DFT results

At the PBE level, B2 NiAl [Pm-3m] (at 2.5 GPa) shows a volume per atom of 12 Å3/atom. In the lab, NiAl (Pm-3m) at ambient pressure shows a volume of 11.96 Å³/atom (diffraction).
At the CHGNet 0.3.0+D3(BJ) (machine-learned potential) level, Mg2 N2 Pb1 [P-3m1, no. 164] shows a volume per atom of 14 Å3/atom.